compound, space group, case, method, remark, result, experimental value
BiBr, P-1, "Se substituting for Bi (site 3 of 4), 1 in 16", DFT (LDA), doubtful: it includes the strain energy of another functional's geometry, substitutional energy 0.08 eV, -
Hf2S4Se2Zr, "P3m1, No. 156", "Te_Se (next to 3 Hf), 1 in every 8 substituted", r²SCAN+rVV10+SOC, -, substitutional energy 0.97 eV, -
Pb10S9Se, "C2/m, No. 12", "neutral V_S (site 1 of 5), vs. pure elements, 40 atoms/cell", PET-OMAD-S (machine-learned potential), -, formation energy E_f 2.04 eV, -
Co3Sn7, "Im-3m, No. 229", -, DFT-HSE06, -, N(E) within ~0.4 eV of E_F 0.284 states/eV per atom, -
CMgTi2, "R3m, No. 160", "N_C, 1 in every 7 substituted", BEEF-vdW, -, N(E) within ~0.4 eV of E_F 0.744 states/eV per atom, -
Co6FeGe, "P-6m2, No. 187", "neutral Fe_Co (site 1 of 2), vs. pure elements, 24 atoms/cell", r²SCAN+rVV10, doubtful: it includes the strain energy of another functional's geometry, formation energy E_f -0.18 eV, -
BaFeSi3, I4mm, "(100) surface, 6.4 Å film", DFT-PBEsol, -, surface energy per unit area 0.96 J/m^2, -
Ni2Cu4Al, R3m, -, EAM (force field), without LO-TO splitting, highest-frequency Γ mode without LO–TO splitting 293 cm⁻¹, -
Br2Cl4GeRb2, "I4/mmm, No. 139", "Se_Cl, 1 in every 16 substituted", DFT-HSE06, doubtful: it includes the strain energy of another functional's geometry, substitutional energy 2.36 eV, -
In2Sc3Te6, "C2/m, No. 12", "(110) facet, thickness t = 11.9 Å", DFT-HSE06, -, VBM depth below vacuum 4.85 eV, -
O2PbZr2, "I4/mmm, No. 139", -, DFT-PBEsol, -, N(E) within ~0.4 eV of E_F 0.461 states/eV per atom; Hill shear modulus 44.84 GPa; isotropic Young's modulus in the Voigt–Reuss–Hill (VRH) scheme 120.9 GPa; c11 181.9 GPa; c12 158.0 GPa; c13 78.76 GPa, -
Al2AsIn2Sb3, "Cm, No. 8", "P_As (next to 3 Al and 1 In), 1 in every 6 substituted", DFT-r2SCAN, -, lattice parameter a 7.630 Å; b lattice parameter 4.406 Å; lattice parameter c 29.06 Å; average distance from the dopant site to its 4 nearest neighbors 2.563 Å; per-atom volume change ΔV/V_0 -0.392 %, -
Co5Cr, -, "(100) slab, ~7 Å slab cut parallel to the {110} planes of the cubic parent structure", BEEF-vdW, doubtful, N(E) within ~0.2 eV of E_F 1.330 states/eV per atom; spin polarization ratio near the Fermi energy -49.73 %; largest atomic spin magnetic moment 1.576 Bohr magnetons, -
Cd4Sn5GeO16, P-1, -, DFT-HSE06, -, calculated widest band gap in the vicinity of the Fermi level 2.638 eV; calculated HOMO-LUMO gap 2.638 eV, -
Ga2Al3N5, I4/mmm, -, r²SCAN+rVV10, -, calculated minimum vertical band gap 3.560 eV, "Al0.6Ga0.4N (alloy, wurtzite, P63mc): band gap 4.72 eV (film, 295 K, optical transmission)"
TlCdZrF7, Cmcm, "Au substituting for Cd, 1 in 4", DFT-r2SCAN, -, total magnetization of the cell 1 Bohr magnetons; largest atomic spin magnetic moment 0.650 Bohr magnetons, -